First-principles data

We ran HSE06 on AgSrAs (P42/mmc, #131) and found that its calculated minimum direct band gap is 1.345 eV. When K2Ge2Se5 (P21/m, #11) (+4.5% shear strain between [001] and [010]) is calculated with PBE0 (remark: doubtful: the k-points may have missed a band edge, or a crossing of bands), the calculated bandgap energy is 3.55 eV. We ran GGA-PBEsol on Zn2STe (P3m1, #156) and found that its c33 is 121.3 GPa, its c44 is 22.04 GPa, its Hill-averaged Poisson ratio is 0.305, its polycrystalline longitudinal elastic wave velocity vl is 4.326 km/s, its transverse elastic wave velocity in the polycrystal is 2.292 km/s and its Debye characteristic temperature from elastic data is 266.8 K. In experiments on unstrained TiN (Fm-3m), the volume is 9.49 Å³/atom (diffraction). We ran PET-OMat-S (machine-learned potential) on TiN (-1% uniaxial strain along [001]) and found that its average volume per atom is 9.6 Å³/atom. When BAlAs2 (Pmn21, #31) is calculated with PBE+D3(BJ), the average volume per atom is 18.1 Å³/atom. When Sr2HfSnO6 (P4/mmm, #123) is calculated with PET-MAD-S 1.6 (machine-learned potential), the average volume per atom is 13.7 Å³/atom. Experiment gives BaIrO3 (Pm-3m) a = 4.101 Å (diffraction). Experiment gives BaIrO3 (5H, C2/m) a density of 9.08 g/cm³ (crystallographic density). We ran GGA-PBE on cubic perovskite BaIrO3 and found that its density ρ is 9.212 g/cm³, its mean nearest-neighbor separation is 2.210 Å, its unit cell dimension a is 4.083 Å and its mean distance d_avg of the 6 nearest atoms from the Ir site is 2.041 Å. When Li2MgPb (P63/mmc, #194) (+2.4% biaxial strain in the (10-10) plane, other dimensions held) is calculated with HSE06, the calculated bandgap energy is 0.00 eV. Experiment gives Ta (cubic, Im-3m) a density of 16.6 g/cm³. When omega-Ta is calculated with r²SCAN, the density ρ is 16.29 g/cm³, the mean nearest-neighbor separation is 2.713 Å, the unit cell dimension a is 4.853 Å, the unit-cell edge length c is 2.713 Å and the average distance from the Ta site to the atoms in its nearest-neighbour shell is 2.995 Å. When Ga2AlNAs2 (Imm2, #44) is calculated with MACE-MPA-0+D3(BJ) (machine-learned potential) (remark: doubtful: it relaxed to a cell whose proportions differ from the given one's by over 8%), the Debye characteristic temperature from elastic data is 312.5 K. When HfZrNb2O8 (C222, #21) is calculated with GGA-PBEsol, the E_form is -2.96 eV/atom. We ran GGA-PBE on BiPd (Cmc21) (+1% uniaxial strain along [100]) and found that its largest Bi–ligand distance in the first coordination shell is 3.284 Å and its average Poisson strain is -0.437 %. When Y2AlN3 (C2/m, #12) is calculated with PW91, the calculated minimum direct band gap is 0.641 eV. We ran LDA on Cs2TiBrI5 (I4mm) and found that its isotropic shear modulus μ (Hill approximation) is 8.24 GPa, its isotropic Young's modulus in the Voigt–Reuss–Hill (VRH) scheme is 21.34 GPa, its c11 is 30.50 GPa, its c12 is 7.72 GPa and its c13 is 13.91 GPa. When LiAuRe2O8 (I-4, #82) is calculated with GGA-PBE (remark: doubtful), the direction-averaged hole mass mh (harmonic mean) is 2.073 m_e. We ran r2SCAN+rVV10 on Ga2AlB3N6 (R3, #146) (at 6 GPa) and found that its CBM effective mass is 0.37 m_e. We ran GGA-PBE on Y3InN4 (R-3m) (+1.2% biaxial strain in the (0001) plane) and found that its average volume per atom is 14.6 Å³/atom. Experiment gives unstrained CaH2O2 (portlandite, P-3m1) a refractive index of 1.575 (at 589 nm) and a size of the birefringence of 0.029 (optically negative). We ran PBE+D3(BJ) on portlandite CaH2O2 (+3% biaxial strain in the (0001) plane) and found that its softest optical mode frequency at q = 0 (negative if unstable) is 235.8 cm-1, its relative permittivity εr (electronic contribution, averaged over directions) is 2.707, its isotropically averaged refractive index n(λ → ∞) is 1.645 and its double refraction (ne − no) is -0.084. Experiment gives GaAlO3 (alloy, R-3c) a band gap of 6.45 eV (film, XPS energy-loss onset). We ran LDA on GaAlO3 (Cm) (+2% uniaxial strain along [010]) and found that its calculated bandgap energy is 2.70 eV. We ran LDA on a 2D sheet of GeSSe (-1.5% biaxial strain in its plane) (remark: doubtful) and found that its WF is 5.73 eV. When ZnCdHgSe3 (P3m1, #156) is calculated with r²SCAN, the average volume per atom is 26.9 Å³/atom. We ran HSE06+D3(BJ) on a 2D sheet of SnGeS4 (on the lattice of SnGeSe4) and found that its calculated bandgap energy is 1.82 eV. We ran SevenNet-l3i5 (machine-learned potential) on Y4PdGe8 (Pmm2, #25) (at 5 GPa) and found that its average volume per atom is 19.9 Å³/atom. When a sheet of Zr4SSe7 is calculated with WC, the calculated bandgap energy is 0.48 eV. When 2H-SnS2 (P-3m1) (+0.5% biaxial strain in the (0001) plane) is calculated with vdW-DF-cx, the average volume per atom is 22.8 Å³/atom. We ran WC on Pd3Ni4Ge4Si (I4mm, #107) and found that its E_form is -0.31 eV/atom. When Pb2Sn4SSe5 (Cm, #8) is calculated with r²SCAN, the E_form is -0.50 eV/atom. We ran GGA-PBE on PdPtZn2 (P4/mmm, #123) (on the lattice of PdNiZn2) and found that its electronic density of states near the Fermi level (within about 0.2 eV) is 0.324 states/eV per atom and its Fermi velocity averaged over the Fermi surface is 7.515 10⁵ m/s. We ran HSE06@PBE on AsNbO4 (P-1, #2) and found that its calculated minimum direct band gap is 3.825 eV. When GeSi2N4 (Pm, #6) (at 3 GPa) is calculated with HSE06@PBE, the calculated minimum direct band gap is 5.525 eV. When PbSb2O6 (R-3m, #166) is calculated with GGA-PBE, the CBM effective mass is 2.67 m_e. Experiment gives unstrained BaZrO3 (Pm-3m) a volume of 14.73 Å³/atom (diffraction). When cubic BaZrO3 (Pm-3m) (-1.6% biaxial strain in the (110) plane) is calculated with GGA-PBE, the average volume per atom is 14.9 Å³/atom.